| crystal | symmetry | expt. | method | V/N [Å3/atom] |
|---|---|---|---|---|
| BaNpTcO6 | P312 | - | r2SCAN+U | 16.5 |
| C12H13N5O2 | P-1 | - | r2SCAN+rVV10 | 9.0 |
| Zr2IrPt5 | Pbam | - | r2SCAN | 16.1 |
| ZrCoNiSn | F-43m | - | r2SCAN | 15.5 |
| LaZrNi2 | P4/mmm | - | r2SCAN | 19.0 |
| Bi3CuO6 | P2/m | - | r2SCAN | 14.6 |
| TaVW3 | Cmcm | - | r2SCAN | 15.7 |
| Sc4Au5In | P4/mmm | - | r2SCAN | 19.5 |
| BaSn2 | I4_1/amd | BaSn2 (P-3m1): volume = 34.65 Å³/atom (293 K, diffraction) | r2SCAN | 36.5 |
| NaGaNpO5 | C2/c | - | r2SCAN | 14.3 |
| Na2CaPbBr6 | R3 | - | r2SCAN+rVV10 | 31.4 |
| BaCaAg2P2 | P-3m1 | - | r2SCAN | 23.3 |
| MgAg3Sn2 | Cmcm | - | r2SCAN | 21.3 |
| ScCoPdGa | F-43m | - | r2SCAN | 14.9 |
| C11H14N2O4 | P-1 | - | r2SCAN+rVV10 | 8.7 |
| Ir2MnGa | Fm-3m | - | r2SCAN | 13.9 |
| Cs2Ta3Cl9 | C2/m | - | r2SCAN+rVV10 | 27.6 |
| Hf2Ga2Al3 | C2/m | - | r2SCAN | 17.1 |
| Cu3SeAt | Cm | - | r2SCAN+rVV10 | 20.9 |
| C9H10O3 | P21 | volume = 9.48 Å³/atom (122 K, diffraction) | r2SCAN+rVV10 | 9.0 |
| Al2SnTe | I-42d | - | r2SCAN+rVV10 | 30.0 |
| Zr6TiNb | I4/mmm | - | r2SCAN | 21.9 |
| PdSb2O4 | P4/ncc | - | r2SCAN | 15.6 |
| BaCuP2 | Cmcm | - | r2SCAN | 20.5 |
| TiTaPt2 | P4/mmm | - | r2SCAN | 15.7 |
| KPCl6 | F-43m | - | r2SCAN+rVV10 | 26.4 |
| TaW4 | I4/m | - | r2SCAN | 16.2 |
| Ca2ZrRuO6 | P2_1/c | - | r2SCAN | 12.1 |
| Na2Cu2(P2O7)F2 | C2/c | volume = 11.61 Å³/atom (120 K, diffraction) | r2SCAN | 11.6 |
| LaNi3Sn2 | P-62m | - | r2SCAN | 18.4 |
| C17H13BrN4O2 | P-1 | - | r2SCAN+rVV10 | 9.8 |
| C16H14AuI3N2S4 | P2_1/m | - | r2SCAN+rVV10 | 13.7 |